InSe (No. 58), (0 1 0) face, thickness t = 22.1 Å / GGA-PBE (remark: doubtful: it includes the strain energy of another functional's geometry) / surface energy: 0.42 J m⁻²
Mg4Zn3O7 (No. 12), V_O× defect (site 4 of 4), 56 atoms/cell / HSE03 / calculated widest gap in the density of states around E_F: 2.911 eV / calculated HOMO-LUMO gap: 2.911 eV
Al2PAs (No. 160), (11-20) face, thickness t = 7.9 Å / HSE06+D3(BJ) / calculated E_g^dir: 2.290 eV
CaAgZn (C2/m), (001) surface, 15.9 Å film / GGA-PBEsol / E_vac − E_F: 2.97 eV
RbFe2As2 (No. 139), (1 0 1) face, thickness t = 7.2 Å / GGA-PBEsol / surface energy: 0.97 J m⁻²
Be3Zn3S4Se2 (No. 8), (0 1 0) face, thickness t = 16.8 Å / GGA-PBE / surface energy: 0.39 J m⁻²
YNbO4 (No. 13) / optB88-vdW / calculated widest gap in the density of states around E_F: 3.338 eV / calculated HOMO-LUMO gap: 3.338 eV; vs measured: YNbO4 (C2/c): optical gap = 4.4 eV (at an unstated temperature, from Tauc plots of transmittance, on a single crystal)
MnP-type NiSi, (1 0 0) face, thickness t = 5.2 Å / GGA-PBE / E_vac − E_F: 4.92 eV; vs measured: NiSi (Pnma): work function = 4.84 eV (approximate value)
cuprite Cu2O, (1 1 1) face, thickness t = 4.9 Å / GGA-PBEsol / ionization potential: 5.24 eV; vs measured: ionisation energy = 5.62 eV (cuprite, simple cubic, (111) face, 300 K, photoemission with 6 eV laser light)
Al2InGaTeSe3 (No. 8), nanosheet, 2-layer / HSE06@PBE / calculated E_g^dir: 2.189 eV
Mo2ReS6 (No. 8) / LDA (remark: doubtful) / DOS near E_F (about ±0.4 eV): 0.410 states/eV per atom
Heusler Co2MnGa, (1 1 0) face, thickness t = 4.0 Å / GGA-PBEsol / nearest-neighbor distance averaged over all atoms: 2.376 Å / film thickness measured between the outermost atomic centers: 2.424 Å / shortest interatomic distance: 2.353 Å
AgAl (R-3m), neutral Al vacancy, 32-atom cell, Al-rich / GGA-PBE / defect formation enthalpy ΔH_f: 0.59 eV
Zn2PBr (R3m), sheet, 1 layer / PET-OMat-S+D3(BJ) (machine-learned potential) / energy of cleavage: 0.29 J m⁻²
Cd3Se2Te (No. 186), (10-10) face, thickness t = 11.4 Å / GGA-PBEsol / surface energy: 0.25 J m⁻²
Al4NAs2Sb (Pmm2), Si substituting for As (site 1 of 2), 1 in 8 / r²SCAN / lattice parameter along the a axis: 3.893 Å / cell length b: 3.807 Å / c-axis lattice parameter: 10.89 Å / avg. dopant–NN distance (4 neighbors): 2.377 Å / relative change in volume per atom: 0.003 %
Cr3GeN (P-421m), (100) surface, 10.6 Å film / GGA-PBE (remark: doubtful) / surface energy: 2.13 J m⁻²
InAlPSb (R3m), Ge substituting for P, 1 in 7 / GGA-PBE / lattice parameter along the a axis: 4.315 Å / c-axis lattice parameter: 21.16 Å / avg. dopant–NN distance (4 neighbors): 2.588 Å / relative change in volume per atom: 0.887 %
Ru2PS2Br (No. 4) / LDA (remark: doubtful) / DOS near E_F (about ±0.4 eV): 0.203 states/eV per atom
WMo2S2Se4 (Cm), sheet, 1 layer / HSE06@PBE / calculated E_g^dir: 2.185 eV
lautite (CuAsS) (No. 62), (0 1 0) face, thickness t = 3.8 Å / r²SCAN (remark: doubtful: it includes the strain energy of another functional's geometry) / surface energy: 0.42 J m⁻²
CdZnO2 (No. 160), (11-20) face, thickness t = 5.0 Å / GGA-PBE / calculated E_g^dir: 1.106 eV
Zr3TiSe8, nanosheet / GGA-PBEsol / nearest-neighbor distance averaged over all atoms: 2.608 Å / thickness between the outermost atoms: 3.227 Å / lattice parameter along the a axis: 7.347 Å / avg. distance from Ti to its 6 NNs: 2.568 Å / avg. distance from Zr to its 6 NNs: 2.665 Å
GaBP2 (No. 160), Cu_i× defect, 28-atom supercell under +1% (0001) biaxial strain ({111} of the parent cubic lattice) / GGA-PBEsol (remark: doubtful) / M_tot per cell: 0.002 Bohr magnetons / largest local magnetic moment (spin contribution): 0.000 Bohr magnetons